Calculations on Ga<sub>5</sub>N<sub>4</sub>P [R3m, No. 160] with DFT-r2SCAN yield a lattice constant a of 3.300 Å and a lattice constant c of 41.09 Å.
With DFT-HSE06, we obtain for a neutral Mo vacancy in TiMo2Pt [P42/mmc] (32-atom cell, from the pure elements) (remark: doubtful: it includes the strain energy of another functional's geometry) a formation energy of 2.36 eV.
With HISS+SOC, we obtain for LaYCu<sub>2</sub>O<sub>4</sub> [P-3m1, No. 164] a computed smallest direct gap of 4.513 eV and a hole mass (harmonic mean over directions) of 2.744 m_e.
Calculations on Cd on the Zn site in PdZnF<sub>6</sub> [R-3, No. 148] (substituted fraction x = 1/4) with DFT-r2SCAN yield a substitution energy of 0.50 eV.
Calculations on Ta2NbNi3Al6 [Cm] with DFT (LDA) yield a density of states within about 0.4 eV of the Fermi level of 0.646 states/eV per atom.
Calculations on Hf3ScAs2 [P-4m2] with MS-B86bl (remark: doubtful) yield a density of states within about 0.4 eV of the Fermi level of 0.665 states/eV per atom and an energy of mixing from Sc2As and Hf2As in the P4/nmm structure of 87.38 meV/atom.
With DFT-PBEsol, we obtain for PdFePt<sub>5</sub> [Cm, No. 8] a density of states within about 0.4 eV of the Fermi level of 1.153 states/eV per atom, a spin polarisation near the Fermi level of -9.68 % and a largest spin moment on one atom of 3.090 μB.
Calculations on Cd substituting for In in In2MnZr2S6 [C2/m] (1 in 6) with r²SCAN+rVV10 (remark: not the ground state) yield a computed gap between filled and empty levels of 0.000 eV.
With DFT-HSE06, we obtain for Cu on the Pd site (8-fold site) in BaPd<sub>5</sub> [P6/mmm, No. 191] (substituted fraction x = 1/30) a density of states within about 0.4 eV of the Fermi level of 0.598 states/eV per atom.
With DFT (LDA), we obtain for a (100)-oriented Nb<sub>2</sub>Ir<sub>2</sub>In surface [P4/mbm, No. 127] (slab thickness = 7.7 Å) a density of states within about 0.2 eV of the Fermi level of 0.917 states/eV per atom.
With HSE03, we obtain for LaGe [P2<sub>1</sub>/m, No. 11] a volume of 27.0 Å³/atom. In experiments on LaGe (Cmcm), the volume is 26.46 Å³/atom (diffraction).
Calculations on a (110)-oriented HgZnSSe surface [P222<sub>1</sub>, No. 17] (slab thickness = 8.1 Å) with DFT-HSE06 yield a surface energy of 0.22 J/m2.
Calculations on Zr<sub>3</sub>Ir [Pm-3n, No. 223] with DFT (LDA) (remark: doubtful: it includes the strain energy of another functional's geometry) yield a formation energy of -0.45 eV/atom.
Calculations on the (11-20) surface of Sr2P [R-3m] (8.9 Å film) with DFT-r2SCAN yield an electron affinity of 2.43 eV.
With DFT-HSE06, we obtain for CsRbAu<sub>2</sub> [Amm2, No. 38] a computed smallest direct gap of 0.353 eV.
Calculations on a neutral Ti-on-W antisite in HfTiWGe<sub>6</sub> [P2, No. 3] (36-atom simulation cell, with respect to the elemental phases) with DFT-HSE06 (remark: doubtful: it includes the strain energy of another functional's geometry) yield a formation energy of -1.51 eV.
With DFT-r2SCAN, we obtain for the (110) surface of TiMoN [I41md] (5.9 Å film) a work function of 3.49 eV.
With DFT-r2SCAN, we obtain for SrCu<sub>2</sub>SnSb<sub>2</sub> [P-3m1, No. 164] a lattice constant a of 4.474 Å and a lattice constant c of 8.589 Å.
Calculations on Ca<sub>2</sub>MgPt<sub>4</sub>Si<sub>3</sub> [P-4m2, No. 115] with DFT-r2SCAN yield a density of states within about 0.4 eV of the Fermi level of 0.481 states/eV per atom.
Calculations on S substituting for O (4-fold site) in SrPuO4 [R-3m] (1 in 16) with DFT-HSE06 (remark: doubtful: the cells may be in different spin or electronic states, so their differences needn't come from the stated change) yield a substitution energy of 4.04 eV.
With PET-OMAD-S (machine-learned potential), we obtain for a neutral Pd vacancy (site 2 of 4) in Pd<sub>9</sub>AuIn<sub>2</sub> [P4/mmm, No. 123] (24-atom simulation cell, with respect to the elemental phases) a formation energy of 1.18 eV.
Calculations on a neutral Cu vacancy in CuO [I4/m, No. 87] (32-atom cell, O-rich growth conditions) with SevenNet-l3i5 (machine-learned potential) yield a formation energy of 0.01 eV.
With rev-vdW-DF2, we obtain for Cd substituting for Hf in HfNi2Si2 [I4/mmm] (1 in 5) (remark: doubtful: it includes the strain energy of another functional's geometry) a substitution energy of 3.48 eV.
With HISS, we obtain for a (11-20)-oriented BaPdAs surface [P-6m2, No. 187] (slab thickness = 10.8 Å) (remark: doubtful: it includes the strain energy of another functional's geometry) a surface energy of 0.86 J/m2.